First-principles data

Task: estimate the SevenNet-l3i5 (machine-learned potential) result for wurtzite CdTe (P63mc).
Answer: atomic volume 36.4 Å^3/atom
When CdTe (F-43m) is measured, the volume is 34.01 Å³/atom (diffraction).

Task: estimate the HSE12 result for Ba2HFCl2 (P-4m2).
Answer: atomic volume 23.3 Å^3/atom

Q: What does r²SCAN give for ordered In0.8Al0.2N (Imm2) (+1.2% uniaxial strain along [010])?
A: The atomic volume is 14.5 Å^3/atom.

Q: What does GGA-PBEsol give for ordered Mg0.4Cd0.4Hg0.2Se (Imm2)?
A: The atomic volume is 27.4 Å^3/atom.

Q: What does BEEF-vdW give for Al6SbAsTe4 (C2/m)?
A: The atomic volume is 24.1 Å^3/atom.

Q: What does GGA-PBEsol give for Cr2FeIr9 (P-3m1)?
A: The atomic volume is 13.4 Å^3/atom.

Q: What does r²SCAN give for HfMg5 (P2/m)?
A: The atomic volume is 21.9 Å^3/atom.

Q: What does HSEsol give for Pd5Cd (P2/m)?
A: The atomic volume is 15.0 Å^3/atom.

Q: What does vdW-DF-cx give for α-SnS (+1.2% biaxial strain in the (010) plane) (remark: doubtful: it relaxed to a cell whose proportions differ from the given one's by over 8%)?
A: The atomic volume is 23.9 Å^3/atom.
When unstrained SnS (Pnma) is measured, the volume is 24.19 Å³/atom (diffraction).

Task: estimate the PET-MAD-S 1.6 (machine-learned potential) result for Na5H4F (R-3m).
Answer: atomic volume 13.2 Å^3/atom

Q: What does PET-OMat-S (machine-learned potential) give for Ni3Si (I4/mmm)?
A: The atomic volume is 10.7 Å^3/atom.

Task: estimate the rVV10 result for SeO2 (Pmc21).
Answer: atomic volume 14.7 Å^3/atom
Measurements on SeO2 (P42/mbc) find a volume of 14.58 Å³/atom (139 K, diffraction).

Task: estimate the AM05 result for ordered Sc2Te0.5Se2.5 (C2).
Answer: atomic volume 24.8 Å^3/atom

Task: estimate the PET-OMat-S+D3(BJ) (machine-learned potential) result for CsBiSTe (R3m).
Answer: atomic volume 34.8 Å^3/atom

Q: What does MACE-MPA-0 (machine-learned potential) give for monoclinic Ba2BiSbO6?
A: The atomic volume is 16.3 Å^3/atom.
When Ba2BiSbO6 (C2/m) is measured, the volume is 15.54 Å³/atom (diffraction).

Q: What does SevenNet-l3i5 (machine-learned potential) give for Zr2Mo (P-3m1)?
A: The atomic volume is 20.4 Å^3/atom.